rhombohedral NaInS2 (space group R-3m, rhombohedral) (+2.4% biaxial strain in the (0001) plane) was studied in GGA-PBE, where its strain perpendicular to the (0001) plane equals -1.547 %.
Within PET-MAD-S 1.6+D3(BJ) (machine-learned potential), AlBNAs (space group P-6m2) (remark: without LO-TO splitting) is found to have a highest optical phonon frequency at Γ of 961 cm^-1.
Within WC, Ca2BiCl (space group P3m1) (remark: doubtful) is found to have a hole effective mass (harmonic mean over directions) of 0.653 m_0.
Al3GaSb4 (space group P-43m) (-2% biaxial strain in the (001) plane) was studied in GGA-PBE, where its computed bandgap energy equals 0.4 eV.
Within PET-OMat-S (machine-learned potential), rutile GeO2 (at 2.5 GPa) is found to have an average volume per atom of 10 Å³/atom. In the lab, GeO2 (P42/mnm) at ambient pressure shows a volume of 9.26 Å³/atom (diffraction).
A two-dimensional (2D) nanosheet of ordered W0.5Mo0.5S1.5Se0.5 was studied in r²SCAN (remark: doubtful), where its E_vac − E_CBM equals 4.3 eV.
Li7Sn2 (space group Cmmm) was studied in LDA+SOC, where its electronic density of states near the Fermi level (within about 0.4 eV) equals 0.167 states/eV per atom.
A two-dimensional (2D) nanosheet of RuTiCl6 was studied in RPBE, where its E_vac − E_CBM equals 4.9 eV.
Pd5CoGeSi2 (space group Amm2) was studied in PET-OMat-S (machine-learned potential), where its average volume per atom equals 14 Å³/atom.
NaNbO2 (space group P-6m2) was studied in GGA-PBE, where its electronic density of states near the Fermi level (within about 0.4 eV) equals 0.546 states/eV per atom and its energy relative to the ordered P63/mmc structure equals 594.5 meV atom⁻¹.
Within PET-OMat-S (machine-learned potential), θ-Al2Cu (space group I4/mcm, tetragonal) is found to have an average volume per atom of 15 Å³/atom. Experimentally, it has a volume of 14.96 Å³/atom (diffraction).
orthorhombic HfNb2O6 (space group C222, orthorhombic) was studied in GGA-PBE, where its formation energy from the elements equals -2.6 eV/atom.
Within MACE-MPA-0 (machine-learned potential), a sheet of NbCoTe2 (+2% biaxial strain in its plane) (remark: without LO-TO splitting) is found to have a highest optical phonon frequency at Γ of 244 cm^-1.
RhBi (space group P63/mmc) (on the lattice of PtBi) was studied in GGA-PBE, where its mean NN distance equals 2.847 Å and its average nearest-neighbor distance at the 8-coordinate Rh site equals 2.880 Å.
monoclinic ZrPtS2Se2 (space group C2/m, monoclinic) was studied in optB88-vdW, where its computed bandgap energy equals 0.0 eV.
HfSiO4 (space group F-43m) was studied in GGA-PBE (remark: doubtful), where its computed bandgap energy equals 4.8 eV. When HfSiO4 (amorphous) is measured, the band gap is 6.0 eV.
Within GGA-PBE, cubic ordered Ga0.5Al0.5Sb (space group F-43m, cubic) is found to have a formation energy from the elements of -0.2 eV/atom.
Within GGA-PBE, cubic Si (space group Ia-3, cubic) (at 4.5 GPa) is found to have a minimum optical phonon frequency ω_min at the Γ point (imaginary modes negative) of 148.6 cm^-1.
Within GGA-PBEsol, TaNbVN3 (space group P3m1) (at 4 GPa) is found to have an average volume per atom of 10 Å³/atom.
Within PBE+D3(BJ), rhombohedral Sb2Se2Te (space group R-3m, rhombohedral) (-1% uniaxial strain along [1-100]) (remark: without LO-TO splitting) is found to have a highest optical phonon frequency at Γ of 194 cm^-1.
monoclinic LuLa4Sc3Si4 (space group C2/m, monoclinic) (-1% uniaxial strain along [001]) was studied in GGA-PBE, where its electronic density of states near the Fermi level (within about 0.4 eV) equals 1.058 states/eV per atom.
Within LDA, trigonal ordered Sc0.5Al0.5N (space group P3m1, trigonal) is found to have an average volume per atom of 12 Å³/atom.
Within GGA-PBE, hexagonal NbMo3N4 (space group P-6m2, hexagonal) (+2% biaxial strain in the (10-10) plane, other dimensions held) is found to have an electronic density of states near the Fermi level (within about 0.2 eV) of 0.366 states/eV per atom.
TaWMoP3 (space group Amm2) was studied in GGA-PBEsol, where its electronic density of states near the Fermi level (within about 0.2 eV) equals 0.416 states/eV per atom.